When orthorhombic Pd5Mn2Si [Pbam] (on the lattice of Mn2Ni5Si) is calculated with vdW-DF2, the near-Fermi-level density of states (DOS, window half-width ≈ 0.4 eV) is 0.622 states/eV per atom, the spin polarization P close to the Fermi level is -38.46 % and the largest on-site spin moment is 3.481 μ_B.
We ran mTASK on rhombohedral Pd3Te8 [R-3] (+0.8% uniaxial strain along [0001]) and found that its near-Fermi-level density of states (DOS, window half-width ≈ 0.4 eV) is 0.468 states/eV per atom.
When rhombohedral Ni9Y2Mg [R3m] (+0.75% biaxial strain in the (10-10) plane) is calculated with r²SCAN, the near-Fermi-level density of states (DOS, window half-width ≈ 0.4 eV) is 0.829 states/eV per atom, the spin polarization P close to the Fermi level is -40.84 % and the largest on-site spin moment is 0.413 μ_B.
When Sc6Bi2SbSe3 [C2/m] is calculated with N12, the near-Fermi-level density of states (DOS, window half-width ≈ 0.4 eV) is 0.537 states/eV per atom.
When tetragonal Pd18Re2MgLi3 [I4mm] is calculated with HSE03, the near-Fermi-level density of states (DOS, window half-width ≈ 0.4 eV) is 0.739 states/eV per atom.
We ran rVV10 on trigonal Pt3VS3Se5 [P3m1] and found that its near-Fermi-level density of states (DOS, window half-width ≈ 0.4 eV) is 0.376 states/eV per atom, its spin polarization P close to the Fermi level is 50.26 %, its shear modulus (VRH average) is 25.98 GPa, its VRH Young's modulus is 66.36 GPa, its C11 is 138.6 GPa and its C12 is 55.03 GPa.
When tetragonal PtCo4Ru2GeSi4 [I4mm] is calculated with MS1, the near-Fermi-level density of states (DOS, window half-width ≈ 0.4 eV) is 0.399 states/eV per atom, the spin polarization P close to the Fermi level is 9.21 % and the largest on-site spin moment is 0.939 μ_B.
We ran LDA on triclinic C4N5Se3 [P-1] and found that its near-Fermi-level density of states (DOS, window half-width ≈ 0.4 eV) is 0.191 states/eV per atom.
When orthorhombic InCr5V6 [Immm] is calculated with r²SCAN (remark: doubtful: the average over energy may be far from the value at the Fermi level itself, and can even change the other way), the near-Fermi-level density of states (DOS, window half-width ≈ 0.4 eV) is 0.859 states/eV per atom.
We ran rSCAN on monoclinic TaS2 [P2_1/c] and found that its near-Fermi-level density of states (DOS, window half-width ≈ 0.4 eV) is 0.298 states/eV per atom.
We ran PBEsol on monoclinic PdNiMgSrSi2 [P2/m] and found that its near-Fermi-level density of states (DOS, window half-width ≈ 0.4 eV) is 0.443 states/eV per atom.
We ran revTPSS on monoclinic V3HfO8 [C2/m] and found that its near-Fermi-level density of states (DOS, window half-width ≈ 0.4 eV) is 0.469 states/eV per atom, its spin polarization P close to the Fermi level is 98.28 % and its largest on-site spin moment is 1.068 μ_B.
When trigonal W3TiSi2C6 [P3m1] is calculated with r²SCAN (remark: doubtful: the average over energy may be far from the value at the Fermi level itself, and can even change the other way), the near-Fermi-level density of states (DOS, window half-width ≈ 0.4 eV) is 0.371 states/eV per atom.
When SnMo3Se3Te5 [P3m1] is calculated with r²SCAN, the near-Fermi-level density of states (DOS, window half-width ≈ 0.4 eV) is 0.217 states/eV per atom.
In the lab, unstrained Pd2USi2 (I4/mmm) shows an ordered moment of 1.96 μB (powder, for U, 4.2 K, neutron diffraction). When tetragonal Pd2USi2 [I4/mmm] (+3.6% biaxial strain in the (001) plane) is calculated with r²SCAN (remark: doubtful: the cells may be in different spin or electronic states, so their differences needn't come from the stated change), the near-Fermi-level density of states (DOS, window half-width ≈ 0.4 eV) is 0.570 states/eV per atom, the largest on-site spin moment is 2.476 μ_B, the strain energy is -21.25 meV/atom and the mean in-plane normal stress in the tension-positive convention is 2.133 GPa.
We ran r²SCAN on Sr2ZrPdO6 [P4/mmm] (P4/mmm order with 67% unlike pairs) and found that its near-Fermi-level density of states (DOS, window half-width ≈ 0.4 eV) is 0.363 states/eV per atom and its energy per atom referenced to the Fm-3m atomic arrangement is 45.07 meV/atom.
We ran r²SCAN on trigonal Al2Mo4CN [P-31m] and found that its near-Fermi-level density of states (DOS, window half-width ≈ 0.4 eV) is 0.705 states/eV per atom.
We ran r²SCAN on monoclinic Cu5Mn3 [P2/m] (on the lattice of Mn3Pd5) and found that its near-Fermi-level density of states (DOS, window half-width ≈ 0.4 eV) is 0.457 states/eV per atom and its largest on-site spin moment is 4.278 μ_B.
We ran MS-PBEl on monoclinic Cu5PtNi5W [Cm] and found that its near-Fermi-level density of states (DOS, window half-width ≈ 0.4 eV) is 0.615 states/eV per atom.
We ran PBEsol on Nb11W [Immm] (+1.5% uniaxial strain along [010], other dimensions held) and found that its near-Fermi-level density of states (DOS, window half-width ≈ 0.4 eV) is 1.323 states/eV per atom, its strain energy is 2.953 meV/atom and its stress along the uniaxial loading direction (positive for tension) is 3.466 GPa.
When monoclinic BiIn5Te9 [Cm] is calculated with rev-vdW-DF2 (remark: doubtful: this method may have relaxed the cell to another structure than the given one), the near-Fermi-level density of states (DOS, window half-width ≈ 0.4 eV) is 0.343 states/eV per atom.
We ran r²SCAN on trigonal Hf6NO [P3] and found that its near-Fermi-level density of states (DOS, window half-width ≈ 0.4 eV) is 0.477 states/eV per atom and its energy per atom referenced to the R-3 atomic arrangement is 1.846 meV/atom.
We ran PBEsol on tetragonal Ag2NiPd9 [P4/mmm] and found that its near-Fermi-level density of states (DOS, window half-width ≈ 0.4 eV) is 1.266 states/eV per atom and its spin polarization P close to the Fermi level is -20.77 %.
We ran PBEsol on hexagonal Zn3La5 [P6_3/mcm] and found that its near-Fermi-level density of states (DOS, window half-width ≈ 0.4 eV) is 1.373 states/eV per atom.
When monoclinic AgAlMo8Nb4Ti2 [C2/m] (+1.6% uniaxial strain along [100], other dimensions held) is calculated with HSE06, the near-Fermi-level density of states (DOS, window half-width ≈ 0.4 eV) is 0.753 states/eV per atom, the strain energy is 4.119 meV/atom and the stress along the uniaxial loading direction (positive for tension) is 4.923 GPa.
When Pt3Ir2Al [Cmmm] is calculated with r²SCAN, the near-Fermi-level density of states (DOS, window half-width ≈ 0.4 eV) is 0.967 states/eV per atom, the shear modulus (VRH average) is 88.21 GPa, the VRH Young's modulus is 239.1 GPa, the Poisson's ratio (Hill) is 0.355, the longitudinal wave speed c_L in a polycrystal is 4.567 km s⁻¹ and the transverse acoustic velocity v_T in polycrystalline form is 2.162 km s⁻¹.
We ran PBEsol on rhombohedral Nb3TiS6Se2 [R-3m] and found that its near-Fermi-level density of states (DOS, window half-width ≈ 0.4 eV) is 0.495 states/eV per atom.
We ran MS-PBEl on trigonal Al9Cu4Pt2 [P-3m1] (on the lattice of Ni2Cu4Al9) and found that its near-Fermi-level density of states (DOS, window half-width ≈ 0.4 eV) is 0.232 states/eV per atom.
We ran PBEsol on tetragonal Al6CuCoPt4 [I4/mmm] (+0.5% biaxial strain in the (001) plane) and found that its near-Fermi-level density of states (DOS, window half-width ≈ 0.4 eV) is 0.359 states/eV per atom, its strain energy is 0.289 meV/atom and its mean in-plane normal stress in the tension-positive convention is 0.641 GPa.
When orthorhombic Al6NiRhCo4 [Imm2] (-0.5% uniaxial strain along [001]) is calculated with PBEsol, the near-Fermi-level density of states (DOS, window half-width ≈ 0.4 eV) is 0.515 states/eV per atom, the spin polarization P close to the Fermi level is 6.93 %, the largest on-site spin moment is 0.220 μ_B, the strain energy is 0.194 meV/atom and the stress along the uniaxial loading direction (positive for tension) is -1.163 GPa.
We ran r²SCAN on tetragonal Zn4AuAgCu6 [I4/mmm] and found that its near-Fermi-level density of states (DOS, window half-width ≈ 0.4 eV) is 0.261 states/eV per atom.
We ran HSE06 on monoclinic Ga4RhRu5Mn2 [Cm] (+1% biaxial strain in the (010) plane) (remark: not the ground state) and found that its near-Fermi-level density of states (DOS, window half-width ≈ 0.4 eV) is 0.353 states/eV per atom, its spin polarization P close to the Fermi level is 31.76 % and its largest on-site spin moment is 3.849 μ_B.